Simulation summary

GaCdCsCl6 in No. 149; PBEsol (remark: without LO-TO splitting); highest-frequency Γ mode without LO–TO splitting: 272 cm⁻¹
Ca3Sr2Ba in No. 123; r2SCAN+SOC; V/N: 51.2 Å³ per atom
Mo5Ta in No. 65; HSE06; V/N: 15.8 Å³ per atom
LaAgMgCa in No. 44; HISS; average DOS within approximately ±0.4 eV of the Fermi level: 0.668 states/eV per atom; formation energy referenced to the Fm-3m phases of CaMg2La and CaAg2La: 41.56 meV/atom
Mg4RbP2As in No. 123, +3.6% uniaxial deformation along [100]; PET-OMat-S+D3(BJ) (machine-learned potential); energy relative to the unstrained structure: 8.026 meV/atom; uniaxial stress (tension positive): 2.954 GPa
TlSbF6 in No. 12; PBEsol; shortest Sb–X distance (X in the first shell): 1.906 Å; maximum first-shell Sb–neighbour separation r_max: 1.911 Å
Sc2Ca2Si2O in No. 139; HSE06 (remark: doubtful: it includes the strain energy of another functional's geometry); enthalpy of formation: -1.44 eV per atom
CuCa2O3 in No. 71, +0.5% uniaxial deformation along [001]; PBEsol+DMFT; largest screened d-shell local moment in the paramagnetic phase: 0.753 μB; maximum equal-time d-shell moment: 0.906 μB
W2N in No. 58; r2SCAN; electron-phonon coupling strength λ: 1.077; electron mean free path (EMFP) at room temperature: 2.445 nm
Mo4W3Ta in No. 47, (100) plane strained biaxially by +0.75%; PET-OMat-S (machine-learned potential) (remark: without LO-TO splitting); highest-frequency Γ mode without LO–TO splitting: 249 cm⁻¹
cubic SrCl2; r2SCAN+D3(BJ); V/N: 28.0 Å³ per atom [experiment: volume 28.30 Å³/atom (diffraction)]
NiIrWV in No. 47; r2SCAN; enthalpy of formation: -0.27 eV per atom
Ag2GaScS4 in I-4; PBEsol; elastic modulus C13: 63.51 GPa; elastic modulus C33: 86.84 GPa; elastic modulus C44: 15.34 GPa; Poisson's ratio (Hill): 0.410; longitudinal wave speed cL in a polycrystal: 4.477 km s⁻¹; speed of sound (shear waves, polycrystal): 1.747 km s⁻¹
AuIn4Sb5 in No. 44; PET-OMAD-S (machine-learned potential); G_VRH: 7.55 GPa; VRH-averaged elastic modulus E: 21.44 GPa; Poisson's ratio (Hill): 0.419; longitudinal wave speed cL in a polycrystal: 2.936 km s⁻¹; speed of sound (shear waves, polycrystal): 1.095 km s⁻¹; θD from the mean sound velocity: 114.9 K
SnPt2AgSr in No. 119, constrained to the SrMgPt2Sn lattice; r2SCAN; average DOS within approximately ±0.2 eV of the Fermi level: 0.469 states/eV per atom; Drude plasma energy ħω_p averaged over directions: 5.146 eV; intraband plasma frequency ωp (E ∥ ab): 5.274 eV; free-carrier plasma energy in the c direction: 4.879 eV; directionally averaged resistivity–mean free path product: 13.75 10⁻¹⁶ Ω m²; basal-plane ρλ: 13.04 10⁻¹⁶ Ω m²
Ca2MgF6 in No. 162, -3% uniaxial deformation along [0001]; r2SCAN; energy relative to the unstrained structure: 1.982 meV/atom; uniaxial stress (tension positive): -1.569 GPa
Ni5Ta in No. 65; PBEsol; average DOS within approximately ±0.2 eV of the Fermi level: 0.803 states/eV per atom
VTaW2C4 in No. 166; r2SCAN+SOC; V/N: 10.2 Å³ per atom
HfSiO4 in No. 119; r2SCAN; mass density: 6.661 g/cc; mean NN distance: 1.825 Å; lattice parameter a: 3.718 Å; c-axis length: 9.761 Å; mean distance between the silicon site and the 6 closest atoms: 1.831 Å [experiment: HfSiO4 (hafnon, zircon type, I41/amd): density 7 g/cm³]
BiLaO2Se in No. 11, +3% strain along the [001] axis, no transverse cell relaxation; r2SCAN; energy relative to the unstrained structure: 8.628 meV/atom; uniaxial stress (tension positive): 4.241 GPa
Sc2N in No. 166; PBEsol; incompressibility: 106 GPa
Sn3Se4Te2 in No. 156, at p = 3 GPa; rVV10 (remark: doubtful: it relaxed to a cell whose proportions differ from the given one's by over 8%); theoretical Eg: 0.00 eV
HgCu2GeS2Te2 in No. 5, (010) plane strained biaxially by +1%; PET-OMat-S (machine-learned potential); wavenumber of the lowest-lying optical phonon at the Brillouin zone centre (negative if imaginary): 37.91 cm⁻¹
AlLuMgO4 in No. 74; PET-MAD-S 1.6 (machine-learned potential); V/N: 11.4 Å³ per atom
Ga4PAs2Sb in No. 82, -3% uniaxial deformation along [110]; LC-ωPBE (remark: without LO-TO splitting); highest-frequency Γ mode without LO–TO splitting: 392 cm⁻¹
CdLaHg4 in No. 123; PET-OMAD-S (machine-learned potential) (remark: without LO-TO splitting); highest-frequency Γ mode without LO–TO splitting: 105 cm⁻¹
InCrAg2O4 in No. 12; r2SCAN (remark: not the ground state); net magnetization: 0.00 μB/atom
ZnCaBaCs2Se4 in No. 8, (010) plane strained biaxially by +2%; PET-OMAD-S (machine-learned potential); V/N: 36.1 Å³ per atom
Zn3Rh6NbHf2 in No. 71; LDA (remark: doubtful: it includes the strain energy of another functional's geometry); formation energy referenced to the Fm-3m phases of HfRh2Zn and NbRh2Zn: -4.247 meV/atom
InAlBSb3 in Cm; PET-OMAD-S (machine-learned potential); θD from the mean sound velocity: 250.8 K
Hf2Ag in I4/mmm; BEEF-vdW; V/N: 20.9 Å³ per atom
Li3CeBi2 in P-3m1, +1.5% biaxial strain in the (10-10) plane, other dimensions held; PBEsol (remark: without LO-TO splitting); highest-frequency Γ mode without LO–TO splitting: 361 cm⁻¹